Simulation summary

As measured, TaAl3 (I4/mmm) has a volume of 15.75 Å³/atom (293 K, diffraction). With GGA-PBEsol, we obtain for D022 tantalum trialuminide a volume of 15.6 Å³/atom.

With PET-MAD-S 1.6+D3(BJ) (machine-learned potential), we obtain for B2AlSb3 (I-4m2, No. 119) a volume of 21.2 Å³/atom.

Calculations on ordered ZnS0.5Te0.5 (P3m1, No. 156) (at 0.5 GPa) with PET-OMat-S+D3(BJ) (machine-learned potential) yield a volume of 23.5 Å³/atom.

When WN (P-6m2) is measured, the volume is 10.23 Å³/atom (diffraction). With DFT-LDA, we obtain for hexagonal tungsten mononitride (P-6m2, No. 187) a volume of 9.9 Å³/atom.

With GGA-PBE, we obtain for ordered K0.5Na1.5O (Pn-3m, No. 224) a volume of 16.9 Å³/atom.

With GGA-PBE, we obtain for NaScSe2 (R-3m, No. 166) a volume of 23.4 Å³/atom.

In experiments on ZrMo2 (Fd-3m), the volume is 18.20 Å³/atom (diffraction). Calculations on C15 ZrMo2 (Fd-3m, No. 227) with GGA-PBEsol yield a volume of 17.8 Å³/atom.

Calculations on YB6 (Pm-3m) (at 10 GPa) with AM05 yield a volume of 9.2 Å³/atom.

Calculations on Be3ZnSe4 (P-43m) with r2SCAN meta-GGA yield a volume of 18.6 Å³/atom.

Calculations on TiMo (P21/m) with PET-OMAD-S (machine-learned potential) yield a volume of 15.5 Å³/atom.

When Ag (Fm-3m) is measured, the volume is 17.05 Å³/atom (293 K, diffraction). With GGA-PBE, we obtain for elemental silver (Ag) a volume of 17.8 Å³/atom.

Calculations on NbZr3N4 (P4/mmm) with GGA-PBEsol yield a volume of 11.5 Å³/atom.